Relaxed structures from a DFT study of Pb on Ti's site in TiO2 (I41/amd)

They can include metastable forms and reference structures, such as a clean host or a free molecule. Learned potentials proposed many of the starting structures, and made any amorphous part.

A periodic cell (O48PbTi23, charge +2), relaxed in r2SCAN with forces of up to 0.19 eV/Å left:
72
Lattice="0 0 9.58 -7.5551 7.5551 0 -9.4438 -1.8888 4.79" pbc="T T T"
Ti -3.848 2.863 1.2
Ti -7.718 6.435 1.181
O -5.702 2.798 1.631
O -9.468 6.789 1.567
O -7.6 2.795 3.209
O -3.821 2.868 3.221
O -11.327 6.613 3.153
O -7.571 6.579 3.151
Ti -5.639 -0.923 3.584
Ti -5.684 2.841 3.597
Ti -9.478 2.949 3.566
Ti -9.471 6.682 3.616
O -9.458 4.76 3.929
O -9.436 0.733 3.964
O -5.717 0.95 4.002
O -1.942 0.961 4.029
O -13.157 4.738 3.982
O -5.736 4.731 3.982
O -9.505 2.921 5.488
O -5.608 -0.907 5.558
O -13.376 2.881 5.598
O -5.606 2.855 5.578
O -9.457 6.617 5.564
O -8.598 -1.306 5.703
Ti -13.117 4.773 5.937
Pb -9.426 0.879 6.029
Ti -5.621 0.959 5.982
Ti -1.933 0.964 6.009
Ti -9.424 4.747 5.99
Ti -5.649 4.691 5.981
O -15.255 5.185 6.215
O -3.767 0.986 6.404
O -7.565 4.724 6.398
O -11.345 4.754 6.369
O -11.454 0.853 6.479
O -7.422 1.091 6.508
O -9.491 4.647 7.948
O -13.336 4.681 7.859
O -5.624 0.944 8.025
O -1.882 0.893 7.969
O -5.692 4.74 7.973
O -9.455 0.932 8.132
Ti -3.756 0.967 8.41
Ti -11.377 4.721 8.383
Ti -7.567 4.674 8.351
Ti -11.399 0.976 8.471
Ti -7.473 0.965 8.46
Ti -15.173 4.734 8.453
O -7.525 -0.936 8.79
O -7.55 2.839 8.833
O -11.416 2.855 8.806
O -3.744 2.864 8.81
O -11.351 6.599 8.762
O -7.718 6.564 8.805
O -15.121 4.718 10.342
O -7.572 0.931 10.426
O -11.34 0.962 10.421
O -3.846 0.959 10.351
O -11.332 4.744 10.359
O -7.49 4.676 10.408
Ti -7.491 -0.954 10.75
Ti -11.363 6.64 10.735
Ti -7.587 2.777 10.833
Ti -11.355 2.865 10.8
O -9.429 -0.978 11.136
O -5.651 -0.909 11.152
O -13.242 2.888 11.195
O -9.469 2.874 11.163
O -7.507 -1.093 12.704
O -11.352 2.806 12.77
Ti -9.388 -1.073 12.982
Ti -13.25 2.852 13.187

A periodic cell (O96PbTi47, charge +2), relaxed in r2SCAN:
144
Lattice="0 -7.5551 9.58 0 7.5551 9.58 -11.3326 -7.5551 0" pbc="T T T"
O -3.741 -2.828 0.795
O -10.484 -6.986 0.935
Ti -7.475 -4.688 1.194
O -5.625 -4.689 1.624
O -1.916 -0.812 1.59
O -7.494 -4.729 3.239
O -3.752 -4.748 3.193
O -3.777 -0.973 3.182
O -0.001 -1.015 3.163
Ti -5.624 -4.725 3.621
Ti -5.675 -0.955 3.608
Ti -1.921 -0.95 3.637
Ti -9.491 -8.469 3.696
Ti -9.34 -4.696 3.693
O -9.428 -6.595 4.039
O -5.689 -6.628 3.99
O -5.647 -2.835 4.019
O -1.899 -2.848 3.992
O -1.915 0.919 4.035
O -9.463 -8.499 5.588
O -5.656 -4.73 5.595
O -1.89 -4.745 5.579
O -1.881 -0.967 5.592
O -5.664 -0.945 5.585
O -1.911 2.824 5.623
O -9.409 -4.703 5.651
Ti -9.443 -10.426 5.983
Ti -9.435 -6.583 6.026
Ti -5.69 -6.617 5.982
Ti -1.904 -2.868 5.98
Ti -9.427 -2.797 6.012
Ti -5.662 -2.835 6
Ti -5.624 0.946 5.962
Ti -1.892 0.922 6.006
O -11.331 -6.604 6.393
O -7.56 -6.62 6.402
O -3.8 -6.632 6.373
O -0.005 -2.853 6.361
O -7.55 -2.821 6.412
O -3.779 -2.837 6.4
O -3.765 0.926 6.398
O -0.002 4.726 6.397
O -1.898 -6.653 7.941
O -9.457 -10.421 7.965
O -9.44 -6.584 7.99
O -5.669 -6.611 7.968
O -1.883 -2.881 7.963
O -9.453 -2.767 7.991
O -5.661 -2.843 7.996
O -1.89 0.943 7.987
O -5.651 0.963 7.96
O -1.905 4.683 7.973
Ti -0.01 -2.752 8.328
Ti -0.008 4.687 8.334
Ti -7.558 -10.371 8.375
Ti -7.539 -6.598 8.399
Ti -3.778 -6.619 8.376
Ti -7.553 -2.814 8.392
Ti -3.777 -2.843 8.389
Ti -3.777 0.943 8.396
Ti -7.52 0.978 8.354
Ti -0.002 0.962 8.355
O -11.314 -12.487 8.744
O -11.326 -8.491 8.721
O -7.584 -8.484 8.779
O -3.783 -8.508 8.785
O -7.55 -4.697 8.799
O -3.757 -4.733 8.79
O -3.763 -0.952 8.792
O -7.487 -0.919 8.763
O -3.786 2.831 8.796
O -0.009 2.832 8.785
O -0.16 6.584 8.809
O -7.488 -10.365 10.347
O -0.05 -2.768 10.268
O -0.001 0.917 10.349
O -7.483 0.987 10.341
O -7.54 -6.598 10.374
O -3.879 -6.621 10.351
O -11.254 -2.891 10.39
O -7.698 -2.781 10.383
O -3.743 -2.845 10.375
O -3.78 0.938 10.375
Ti -7.438 -0.886 10.718
Pb -11.28 -12.356 10.819
Ti -11.322 -8.505 10.787
Ti -7.557 -8.489 10.768
Ti -3.839 -8.497 10.765
Ti -11.329 -4.799 10.792
Ti -7.574 -4.696 10.773
Ti -3.822 -4.737 10.772
Ti -3.733 -0.952 10.77
Ti -3.755 2.834 10.773
Ti -0.161 6.421 10.773
O -9.584 -0.488 11.016
O -9.443 -8.519 11.173
O -5.675 -8.507 11.19
O -9.45 -4.769 11.183
O -5.693 -4.668 11.18
O -5.663 -0.955 11.155
O -1.89 -0.932 11.19
O -1.874 2.826 11.18
O -9.284 -12.145 11.306
O -1.977 -4.919 11.267
O -7.662 -0.958 12.65
O -7.554 -8.512 12.759
O -11.331 -4.745 12.763
O -7.568 -4.714 12.765
O -3.806 -4.698 12.785
O -3.811 -0.965 12.762
O -0.003 -0.981 12.752
O -11.321 -12.294 12.929
Ti -9.438 -8.508 13.161
Ti -9.442 -4.716 13.163
Ti -5.686 -4.715 13.176
Ti -5.698 -0.951 13.172
Ti -1.907 -0.96 13.176
Ti -1.882 2.817 13.176
Ti -1.942 -4.732 13.259
O -9.428 -6.619 13.546
O -9.415 -10.375 13.617
O -5.663 -6.613 13.568
O -9.45 -2.829 13.566
O -5.725 -2.821 13.569
O -1.918 -2.841 13.589
O -1.896 0.922 13.569
O -5.638 -4.713 15.15
O -5.703 -0.948 15.14
O -9.421 -8.492 15.151
O -9.447 -4.73 15.15
O -1.893 -0.957 15.16
Ti -9.354 -6.618 15.51
Ti -5.677 -2.834 15.563
Ti -1.917 -2.83 15.581
Ti -1.952 0.926 15.551
O -11.318 -6.652 15.898
O -7.513 -6.565 15.932
O -7.565 -2.831 15.965
O -3.792 -2.808 15.971
O -9.396 -6.726 17.476
O -5.677 -2.837 17.549
Ti -11.283 -6.736 17.735
Ti -3.792 -2.837 17.965
O -7.586 -4.708 18.359

A periodic cell (O48PbTi23, charge +2), relaxed in HSE06 with forces of up to 0.14 eV/Å left:
72
Lattice="0 0 9.58 -7.5551 7.5551 0 -9.4438 -1.8888 4.79" pbc="T T T"
Ti -3.841 2.864 1.199
Ti -7.722 6.415 1.189
O -5.697 2.812 1.644
O -9.472 6.746 1.575
O -11.333 6.634 3.147
O -7.608 2.802 3.192
O -3.828 2.859 3.218
O -7.573 6.57 3.156
Ti -5.64 -0.921 3.59
Ti -5.686 2.845 3.601
Ti -9.481 3.001 3.554
Ti -9.475 6.701 3.608
O -9.47 4.779 3.929
O -9.454 0.694 4
O -5.71 0.953 4.015
O -1.932 0.969 4.034
O -13.164 4.74 3.991
O -5.722 4.727 4.004
O -5.6 -0.911 5.546
O -9.483 2.941 5.467
O -9.458 6.618 5.548
O -13.345 2.878 5.581
O -5.625 2.854 5.576
O -8.625 -1.341 5.744
Ti -13.099 4.772 5.939
Pb -9.419 0.916 6.022
Ti -5.619 0.955 5.981
Ti -1.941 0.967 6.01
Ti -5.639 4.681 5.983
Ti -9.413 4.756 5.994
O -15.286 5.185 6.208
O -3.766 0.985 6.408
O -7.565 4.73 6.413
O -11.345 4.756 6.377
O -11.461 0.881 6.486
O -7.407 1.052 6.514
O -13.347 4.689 7.843
O -9.494 4.655 7.936
O -5.616 0.941 8.021
O -1.892 0.886 7.95
O -5.689 4.732 7.965
O -9.456 0.94 8.098
Ti -7.561 4.671 8.348
Ti -3.753 0.967 8.415
Ti -11.372 4.722 8.386
Ti -11.412 0.981 8.462
Ti -7.458 0.963 8.452
Ti -15.176 4.74 8.463
O -7.531 -0.932 8.81
O -7.544 2.833 8.832
O -11.413 2.857 8.813
O -3.75 2.864 8.821
O -11.353 6.595 8.779
O -7.704 6.556 8.807
O -3.828 0.954 10.341
O -15.119 4.719 10.33
O -11.348 4.738 10.345
O -7.558 0.933 10.411
O -11.346 0.96 10.401
O -7.505 4.664 10.393
Ti -11.372 6.635 10.735
Ti -7.491 -0.952 10.759
Ti -7.58 2.772 10.831
Ti -11.356 2.859 10.796
O -9.431 -0.979 11.158
O -5.653 -0.916 11.16
O -13.242 2.874 11.205
O -9.469 2.871 11.17
O -7.507 -1.069 12.699
O -11.348 2.817 12.754
Ti -9.39 -1.086 12.983
Ti -13.247 2.853 13.191

A periodic cell (O48PbTi23, charge +2), relaxed in DD-RSH-CAM with forces of up to 0.12 eV/Å left:
72
Lattice="0 0 9.58 -7.5551 7.5551 0 -9.4438 -1.8888 4.79" pbc="T T T"
Ti -3.839 2.863 1.202
Ti -7.723 6.407 1.198
O -9.475 6.722 1.591
O -5.699 2.819 1.654
O -11.337 6.647 3.139
O -7.608 2.812 3.178
O -3.833 2.857 3.214
O -7.572 6.562 3.15
Ti -9.48 3.021 3.539
Ti -5.643 -0.921 3.59
Ti -5.688 2.843 3.603
Ti -9.479 6.704 3.604
O -9.476 4.789 3.934
O -9.462 0.669 4.028
O -5.713 0.956 4.029
O -1.925 0.971 4.037
O -13.174 4.741 3.997
O -5.719 4.728 4.018
O -9.465 2.953 5.445
O -5.598 -0.913 5.535
O -9.457 6.624 5.538
O -13.333 2.881 5.567
O -5.641 2.855 5.569
O -8.635 -1.366 5.771
Ti -13.093 4.776 5.933
Pb -9.419 0.935 6.026
Ti -5.619 0.959 5.983
Ti -1.941 0.973 6.007
Ti -5.641 4.686 5.983
Ti -9.417 4.77 5.993
O -15.294 5.168 6.22
O -3.767 0.985 6.415
O -7.568 4.738 6.425
O -11.342 4.753 6.39
O -11.463 0.905 6.493
O -7.408 1.024 6.521
O -13.349 4.691 7.827
O -1.89 0.881 7.935
O -9.488 4.665 7.927
O -5.61 0.942 8.014
O -5.687 4.733 7.956
O -9.452 0.944 8.081
Ti -11.416 0.977 8.449
Ti -7.455 0.957 8.447
Ti -3.754 0.964 8.413
Ti -11.361 4.72 8.387
Ti -7.555 4.664 8.351
Ti -15.171 4.741 8.466
O -7.536 -0.936 8.821
O -7.541 2.824 8.834
O -11.408 2.855 8.819
O -3.754 2.862 8.832
O -11.352 6.594 8.792
O -7.694 6.552 8.822
O -3.814 0.955 10.333
O -15.114 4.723 10.325
O -11.353 4.738 10.334
O -7.55 0.933 10.399
O -11.35 0.963 10.386
O -7.512 4.659 10.377
Ti -11.378 6.636 10.738
Ti -7.495 -0.948 10.762
Ti -7.578 2.772 10.822
Ti -11.358 2.858 10.79
O -9.431 -0.984 11.17
O -5.655 -0.924 11.172
O -13.242 2.863 11.213
O -9.471 2.872 11.176
O -7.514 -1.057 12.695
O -11.346 2.83 12.744
Ti -9.393 -1.093 12.992
Ti -13.245 2.849 13.188

A periodic cell (O48PbTi23, charge +1, atomic moments summing to 0.8 μB), relaxed in r2SCAN with forces of up to 0.29 eV/Å left:
72
Lattice="0 0 9.58 -7.5551 7.5551 0 -9.4438 -1.8888 4.79" pbc="T T T"
Ti -3.84 2.849 1.215
Ti -7.546 6.559 1.208
O -5.701 2.851 1.641
O -9.443 6.637 1.6
O -7.592 2.753 3.202
O -3.819 2.846 3.238
O -11.332 6.65 3.184
O -7.551 6.676 3.169
Ti -9.465 3.032 3.478
Ti -5.645 -0.944 3.603
Ti -5.674 2.82 3.629
Ti -9.445 6.695 3.57
O -9.445 0.947 3.702
O -9.432 4.815 3.939
O -5.678 0.938 4.025
O -1.93 0.981 4.024
O -13.216 4.724 3.992
O -5.731 4.716 4
O -9.425 -1.048 5.436
O -9.467 2.941 5.436
O -5.649 -0.949 5.583
O -13.261 2.844 5.585
O -5.638 2.83 5.599
O -9.46 6.633 5.579
Pb -9.449 0.942 5.984
Ti -5.613 0.932 6.005
Ti -1.886 0.967 5.989
Ti -13.223 4.724 5.99
Ti -5.676 4.713 5.989
Ti -9.456 4.78 5.994
O -3.751 0.944 6.425
O -15.11 4.718 6.401
O -11.339 4.745 6.396
O -7.562 4.718 6.39
O -7.445 0.946 6.486
O -11.451 0.956 6.487
O -5.63 0.93 8.026
O -1.856 1.019 7.989
O -9.45 4.648 7.954
O -13.221 4.718 7.978
O -5.669 4.675 7.975
O -9.447 0.945 8.135
Ti -3.778 0.966 8.414
Ti -7.557 4.649 8.359
Ti -15.106 4.703 8.384
Ti -11.34 4.752 8.383
Ti -7.521 0.916 8.466
Ti -11.377 0.986 8.465
O -7.562 6.521 8.729
O -7.501 -0.965 8.81
O -7.509 2.806 8.817
O -3.754 2.845 8.816
O -11.376 2.862 8.81
O -11.257 6.624 8.787
O -7.575 0.929 10.421
O -11.334 0.97 10.421
O -3.827 0.956 10.386
O -15.097 4.702 10.378
O -7.554 4.708 10.371
O -11.364 4.751 10.375
Ti -7.515 -0.981 10.768
Ti -7.565 2.819 10.781
Ti -11.374 2.877 10.769
Ti -11.327 6.629 10.777
O -9.435 -1.029 11.123
O -9.46 2.936 11.124
O -5.662 -0.953 11.191
O -13.232 2.861 11.194
O -7.551 -0.92 12.77
O -11.339 2.807 12.769
Ti -9.428 -1.14 13.057
Ti -13.247 2.838 13.184
